Simulation summary

- InF3 (R-3c), -1.5% biaxial strain in the (0001) plane: optB88-vdW average volume per atom 14 A^3/atom [lab value: unstrained InF3 (R-3c): volume 15.19 Å³/atom (diffraction)]